## F2 Hf1 I2 (space group Cmmm)
SevenNet-l3i5+D3(BJ) (machine-learned potential) results
cell volume per atom: 31.1 Å³/atom

## H1 I1 Se2 Y2 (space group Pmm2), ε$_{biax}$ = -3% in the (010) plane
GGA-PBEsol results
longest I–X distance (X = first-shell neighbor): 2.946 Å
lattice strain perpendicular to the (010) planes: 0.967 %

## As2 Gd1 Sb2 Sr2 (space group Fdd2)
PBE+U results
formation energy per atom: -0.86 eV per atom

## Sr2NbWO6 (space group P4/m), at 8 GPa
DFT-LDA results
near-Fermi-level density of states (DOS, window half-width ≈ 0.2 eV): 0.221 states/eV per atom

## iron nitride (Fe$_{3}$N$_{4}$) (space group Fd$\bar{3}$m), using the Fe$_{3}$O$_{4}$ cell parameters
PBE+U results
highest spin moment of any atom: 3.723 Bohr magnetons

## Ge1 Pb5 Sn2 (space group Pmm2)
GGA-PBEsol results
mass density: 7.611 g/cc
average distance from each atom to its closest neighbor: 2.819 Å
lattice constant a: 4.650 Å
lattice constant b: 9.413 Å
cell length c: 6.710 Å
average nearest-neighbor distance at the 4-coordinate Pb site: 2.919 Å

## Cu3Au-type Ni$_{3}$Mn
GGA-PBEsol results
near-Fermi-level density of states (DOS, window half-width ≈ 0.2 eV): 1.132 states/eV per atom
degree of spin polarisation around E$_{F}$: 10.50 %
highest spin moment of any atom: 3.067 Bohr magnetons
directionally averaged bare plasma frequency: 5.253 eV
orientation-averaged ρλ product: 7.261 10⁻¹⁶ Ω m²
experiment: ordered moment = 3.18 μB (for Mn, ordered alloy, average Mn moment)

## Ru2GeSi (space group P21)
HSE06@PBE results
remark: doubtful: the k-points may have missed a band edge, or a crossing of bands
theoretical direct band gap: 0.419 eV
experiment: RuSi0.5Ge0.5 (alloy, P213): band gap = 0.2 eV (electrical transport)